Q: What does PBEsol give for VCoSi in Amm2?
A: The density of states N(E) averaged over approximately E_F ± 0.4 eV is 0.988 states/eV per atom.

Q: What does PBEsol give for NaCl-type NaH?
A: The average volume per atom is 13.8 Å3/atom.
Experiment gives it a volume of 14.53 Å³/atom (diffraction).

Q: What does r2SCAN give for A-site-ordered perovskite Cu₃Mn₄BiO₁₂?
A: The maximum local spin moment is 3.420 μB.

Task: estimate the revTPSS result for a two-dimensional crystal of BiSbS₃.
Answer: electron affinity 5.02 eV

Q: What does r2SCAN give for TiPt₂CoSi₄ in Pm (uniaxial strain ∥ [010]: +1.5%)?
A: The density of states N(E) averaged over approximately E_F ± 0.2 eV is 0.279 states/eV per atom.

Q: What does PBE give for BaCaTi₂O₆ in I4̄2m (at the lattice parameters of SrCaTi₂O₆) (remark: doubtful)?
A: The reciprocal of the direction-averaged inverse hole effective mass is 1.173 m_0.

Task: estimate the PBE result for a two-dimensional crystal of WPt₂O₆.
Answer: density of states N(E) averaged over approximately E_F ± 0.2 eV 0.808 states/eV per atom

Q: What does PBE give for bcc Fe in Im3̄m?
A: The density of states N(E) averaged over approximately E_F ± 0.2 eV is 0.929 states/eV per atom, the average v_F is 4.221 10⁵ m/s, the spin polarisation of the electronic states near the Fermi level is 45.67 % and the maximum local spin moment is 2.137 μB.
Measurements on it find an ordered moment of 2.18 μB (for Fe, net of 3d and 4s parts, neutron diffraction).

Task: estimate the PBE0 result for PbTiO3 in Amm2.
Answer: theoretical energy band gap 4.09 eV

Task: estimate the optB88-vdW result for a sheet of Ga6TeSe2S3 (remark: doubtful).
Answer: valence band maximum below the vacuum level 6.02 eV

Task: estimate the SCAN result for In₂Al₃As₃Sb₂ in R3m (remark: doubtful: it includes the strain energy of another functional's geometry).
Answer: formation energy per atom -0.33 eV/atom

Q: What does r2SCAN give for CdHg3Zn2O6 in P3m1 (at 12 GPa)?
A: The average volume per atom is 13.8 Å3/atom.

Q: What does PET-OMAD-S (machine-learned potential) give for ReO3-type WO₃ (uniaxial strain ∥ [110]: -2%)?
A: The average volume per atom is 13.7 Å3/atom.
Measurements on unstrained WO3 (P21/c) find a volume of 13.24 Å³/atom (diffraction).

Q: What does GFN1-xTB (tight binding) give for ordered In₀.₄Ga₀.₆P in R3m?
A: The average volume per atom is 23.7 Å3/atom.

Q: What does SevenNet-l3i5 (machine-learned potential) give for a two-dimensional crystal of ordered MoS₁.₅Se₀.₅ (in-plane strain: +2%, biaxial)?
A: The total energy per atom referenced to zero strain is 10.41 meV per atom and the avg. in-plane σ_2D (tension > 0) is 2.686 N/m.

Task: estimate the PBEsol result for ordered In₀.₅Ga₀.₅Sb in P3m1 (uniaxial strain ∥ [112̄0]: -2.4%).
Answer: average volume per atom 31.0 Å3/atom

Q: What does PBEsol give for LiAgCo₂O₄ in C2/m (remark: doubtful)?
A: The theoretical energy band gap is 0.41 eV.

Task: estimate the PBE0 result for Cd₂ZnTe₃ in Imm2.
Answer: theoretical E_g^dir 2.358 eV

Task: estimate the PBE+U result for K₂FeC₂O₆ in Fdd2.
Answer: formation energy per atom -1.98 eV/atom

Task: estimate the vdW-DF2 result for a two-dimensional crystal of ZrReSe₄ (at the lattice parameters of MoReSe₄).
Answer: work function Φ 5.76 eV

Q: What does PET-OMat-S (machine-learned potential) give for MnFePdNi₅ in Amm2 (biaxially strained by -3% in the (001) plane)?
A: The total energy per atom referenced to zero strain is 17.04 meV per atom and the average in-plane normal stress (+ tensile, − compressive) is -8.255 GPa.

Task: estimate the PBE result for Sn₂ZnSeTe₂ in P3m1.
Answer: lowest q = 0 optical phonon frequency ν_opt (minus sign if imaginary) 15.66 cm⁻¹

Q: What does r2SCAN give for D023 TiAl₃?
A: The density of states N(E) averaged over approximately E_F ± 0.2 eV is 0.316 states/eV per atom.

Q: What does PBE+D2 give for Mo₂S₂SeTe in P3m1 (uniaxial strain ∥ [0001]: +2%)?
A: The average volume per atom is 20.8 Å3/atom.